Simulation summary

Calculations on Cu2ZnGeSe4 (I-4) with AM05 yield a volume of 21.6 Å³/atom. Experiment gives Cu2ZnGeSe4 (I-42m) a volume of 21.73 Å³/atom (diffraction).
Calculations on Ba2NiWO6 (Fm-3m) with vdW-DF-cx (remark: in its own antiferromagnetic order) yield a magnetic moment of 0.00 μB/atom.
Calculations on YAG (Y3Al5O12) (Ia-3d) with DFT-LDA yield an elastic constant C33 of 344 GPa, an elastic constant C44 of 112 GPa and an elastic constant C66 of 112 GPa. Measurements on it find a C44 of 115 GPa (garnet, single crystal, 298 K).
With HSE06+D3, we obtain for Cu3PS4 (Pmn21) a formation energy of -0.39 eV/atom.
With HSE06 hybrid DFT, we obtain for spinel CdCr2S4 (using r2SCAN+D4 cell and atomic positions) (remark: on the structure from r²SCAN+D4) an electronic permittivity of 7.32. Experiment gives it an electronic permittivity of 7.84 (295 K, infrared reflectance).
With HSEsol, we obtain for antiferroelectric orthorhombic PbHfO3 a formation energy of -2.64 eV/atom.
Calculations on CaBi2 (Cmcm) with DFT-LDA yield a lattice constant a of 4.649 Å, a lattice constant b of 16.638 Å and a lattice constant c of 4.465 Å. Experimentally, it has a = 4.721, c = 4.619 Å (ZrSi2-type orthorhombic, 273 K, Cmcm setting, powder X-ray diffraction, on the paper's own axes).
Calculations on Tl2TeBr6 (P4/mnc) with r2SCAN0 yield a theoretical least direct gap of 3.75 eV. In experiments on it, the optical gap is 2.06 eV (optical).